We ran PET-MAD-S 1.6 (machine-learned potential) on Al2BeTe3Se in P1 (+1.5% uniaxial deformation along [100]) and found that its cell volume per atom is 27.6 Å^3/atom.
When Ta3Nb in P4_2/mmc is calculated with r2SCAN+SOC, the cell volume per atom is 18.5 Å^3/atom.
When Mo3V2Zr in P2/m is calculated with DFT (r2SCAN), the cell volume per atom is 15.7 Å^3/atom.
We ran DFT (r2SCAN) on SnSr4Te5 in I4/mmm (-1.5% uniaxial deformation along [001]) and found that its cell volume per atom is 36.3 Å^3/atom.
We ran r2SCAN+SOC on kotulskite (PdTe) in P63/mmc and found that its cell volume per atom is 21.8 Å^3/atom. As measured, it has a volume of 21.17 Å³/atom (diffraction).
We ran DFT-PBEsol on AlCu2Pd in F-43m and found that its cell volume per atom is 12.8 Å^3/atom.
When Al2CuCo3 in P4mm (+3% biaxial strain parallel to (001)) is calculated with optB88-vdW, the cell volume per atom is 11.9 Å^3/atom.
We ran DFT (r2SCAN) on tetragonal TiPbO3 in P4mm (+2% biaxial strain parallel to (110)) and found that its cell volume per atom is 13.7 Å^3/atom. Measurements on unstrained TiPbO3 (P4mm) find a volume of 12.68 Å³/atom (298 K, diffraction).
We ran DFT (r2SCAN) on NbTaTi in P3m1 and found that its cell volume per atom is 17.7 Å^3/atom.
When Fe3Co2 in C2/m (+1.2% biaxial strain parallel to (001)) is calculated with PET-OMat-S (machine-learned potential), the cell volume per atom is 11.6 Å^3/atom.
When K5PS in P4/mmm is calculated with PET-OMat-S (machine-learned potential), the cell volume per atom is 33.2 Å^3/atom.
We ran rVV10 on ScBi3S3Te3 in Pm and found that its cell volume per atom is 30.2 Å^3/atom.
When AgO2F6 in P-1 (external pressure of 1 GPa) is calculated with r2SCAN+rVV10, the cell volume per atom is 12.0 Å^3/atom.
We ran r2SCAN+D3(BJ) on TeP2O6F2 in P-3 (-0.5% biaxial strain parallel to (0001)) and found that its cell volume per atom is 14.1 Å^3/atom.
When MnNb2 in I4/mmm is calculated with mBEEF, the cell volume per atom is 15.3 Å^3/atom.
When Be2SrAs2 in I4/mmm is calculated with BEEF-vdW, the cell volume per atom is 18.8 Å^3/atom.